Calculated properties

PBE run on Pb2GeSn (space group Pmm2) finished: density of states within about 0.2 eV of the Fermi energy = 0.281 states/eV per atom
PBEsol run on WMoO6 (space group P2_1), [100], [010] shear strain component = +3.38% finished: elastic strain energy = 2.705 meV/atom, stress in shear = 1.901 GPa
rigid-ion Morse (force field) run on Zn2SnGeO6 (space group R3) (remark: without LO-TO splitting) finished: top zone-centre optical mode = 842 1/cm
PBE+D3(BJ) run on Sn4S7Se (space group P3m1) finished: computed bandgap energy = 0.8 eV
PET-OMat-S (machine-learned potential) run on MgZnSi2O6 (space group Cm), +2% axial strain in the [010] direction finished: elastic strain energy = 3.922 meV/atom, uniaxial normal stress (compression negative) = 5.781 GPa
PBE run on Ag2In2SSe3 (space group C2), -0.75% axial strain in the [100] direction finished: elastic strain energy = 0.155 meV/atom, uniaxial normal stress (compression negative) = -0.212 GPa
PW91 run on HfSnSe4 (space group P4/mmm), at 2 GPa finished: computed bandgap energy = 0.0 eV
TASK run on cubic SrTiO3 (space group Pm-3m), at 6 GPa (remark: doubtful) finished: hole eff. mass (directional harmonic avg.) = 1.157 m0
MACE-MPA-0 (machine-learned potential) run on MnFe5 (space group P-3m1), biaxial ε_∥ = -1.5%, (0001) plane finished: elastic strain energy = 5.424 meV/atom, mean in-plane normal stress in the tension-positive convention = -5.069 GPa
SCAN run on lithium hexafluoroarsenate (LiAsF6) (space group R-3), biaxial ε_∥ = -1.6%, (0001) plane finished: computed E_g^dir = 6.458 eV
HSE06 run on WTeSe, sheet finished: computed bandgap energy = 1.7 eV
PBEsol run on In5GaSe6, 2D slab, isotropic in-plane strain of +2% finished: E_vac − E_VBM = 5.8 eV
PBEsol run on CuZn (space group Pm-3m), at the lattice parameters of AgZn finished: density of states within about 0.2 eV of the Fermi energy = 0.278 states/eV per atom, average Fermi velocity = 13.11 10⁵ m/s
PET-MAD-S 1.6+D3(BJ) (machine-learned potential) run on In4Te2SeS (space group P3m1), biaxial ε_∥ = +1.5%, (0001) plane finished: volume per atom = 32 Å3/atom
PBEsol run on tin (Sn) (space group P6_3/mmc) finished: volume per atom = 35 Å3/atom; vs experimental value: Sn (I41/amd): volume 27.05 Å³/atom (diffraction)
LDA run on Cs2RbTaSe8 (space group I-42m) finished: hole eff. mass (directional harmonic avg.) = 1.066 m0, polycrystalline shear modulus in the Voigt-Reuss-Hill approximation = 9.58 GPa, Young's modulus (Voigt–Reuss–Hill average) = 25.30 GPa, elastic constant C11 = 43.03 GPa, elastic constant C12 = 19.31 GPa
LDA run on TiSiC2 (space group R3m), +3.6% uniaxial strain along [0001], other dimensions held finished: elastic strain energy = 17.20 meV/atom, uniaxial normal stress (compression negative) = 13.19 GPa
MACE-MPA-0+D3(BJ) (machine-learned potential) run on Sc2CdSnO6 (space group P-6m2) finished: elastic constant C44 = 43.11 GPa
PBE run on tetragonal perovskite PTO, biaxial ε_∥ = -0.8%, (001) plane (remark: doubtful: it relaxed to a cell whose proportions differ from the given one's by over 8%) finished: elastic strain energy = 0.931 meV/atom, mean in-plane normal stress in the tension-positive convention = -1.332 GPa
PBE+D3(BJ) run on In2Sb2SeTe5 (space group Pm) (remark: doubtful) finished: density of states within about 0.2 eV of the Fermi energy = 0.128 states/eV per atom
LAK run on K3NaCr2O8 (space group P-3m1) finished: computed bandgap energy = 3.3 eV
PBE run on MgCdZn3O5 (space group R3m) finished: volume per atom = 13 Å3/atom
PBEsol run on Pt4GeSi3 (space group Pm) finished: density ρ = 12.78 g/cm3, average nearest-neighbor distance = 2.430 Å, lattice constant a = 5.630 Å, lattice parameter b = 3.628 Å, unit-cell parameter c = 5.961 Å, β (conventional cell) = 90.17 deg
PBEsol run on Al2AsSb (space group P3m1) (remark: without LO-TO splitting) finished: top zone-centre optical mode = 354 1/cm
PBE run on rock-salt cadmium sulphide (space group Fm-3m) finished: incompressibility = 72 GPa; vs experimental value: CdS (hexagonal, P63mc): bulk modulus 61.4 GPa (single crystal, 293 K, Reuss value from single-crystal elastic constants)
MACE-MPA-0 (machine-learned potential) run on WMoN2 (space group P-3m1) finished: polycrystalline shear modulus in the Voigt-Reuss-Hill approximation = 221.3 GPa, Young's modulus (Voigt–Reuss–Hill average) = 570.6 GPa, elastic constant C11 = 727.0 GPa, elastic constant C12 = 348.9 GPa, elastic constant C13 = 242.9 GPa, elastic constant C33 = 938.2 GPa
PET-OMat-S+D3(BJ) (machine-learned potential) run on W3MoS8 (space group Pmm2), biaxial ε_∥ = -1.5%, (010) plane finished: elastic strain energy = 6.711 meV/atom, mean in-plane normal stress in the tension-positive convention = -4.179 GPa
LDA run on chalcopyrite magnesium silicon nitride (remark: without LO-TO splitting) finished: top zone-centre optical mode = 881 1/cm; vs experimental value: MgSiN2 (wurtzite-derived orthorhombic, Pna21): highest zone-centre phonon 1026 cm⁻¹ (powder, Raman)
PBE run on AuInSn2 (space group P-3m1) finished: formation enthalpy = -0.1 eV atom⁻¹
PBEsol run on BaPbZr2O6 (space group Amm2), -3% biaxial strain in the (100) plane, other dimensions held finished: conduction-band effective mass = 0.70 m0
PET-OMAD-S (machine-learned potential) run on Sn3SeTe2 (space group P-3m1), biaxial ε_∥ = +2.4%, (0001) plane (remark: without LO-TO splitting) finished: top zone-centre optical mode = 132 1/cm
PBE run on ZrHfCu2 (space group Pmma) finished: volume per atom = 17 Å3/atom